First-principles data

| Compound | Space group | Method | V/N [Å³/atom] | expt. |
|---|---|---|---|---|
| Cu₂Ca | #74 | DFT (r2SCAN) | 18.2 | - |
| Zn₈Si | #139 | DFT (r2SCAN) | 14.5 | - |
| Au₂PtPd₂ | #166 | DFT (r2SCAN) | 16.0 | - |
| CoNiMg₁₄O₁₆ | #123 | r²SCAN+U | 9.3 | - |
| Ga₂NiSc | #63 | DFT (r2SCAN) | 15.3 | volume 15.59 Å³/atom (diffraction) |
| Ta4Pd3Se12 | C2/m | r²SCAN+rVV10 | 22.2 | - |
| Y2NiRuGa4 | Amm2 | DFT (r2SCAN) | 17.8 | - |
| TbPS | #62 | DFT (r2SCAN) | 20.1 | - |
| In₈PdNa₂ | #123 | DFT (r2SCAN) | 24.1 | - |
| Ca₃Ba₅ | #123 | DFT (r2SCAN) | 58.0 | - |
| RhPdAgF₆ | #102 | DFT (r2SCAN) | 14.1 | - |
| ReCsF₈ | #129 | DFT (r2SCAN) | 15.8 | - |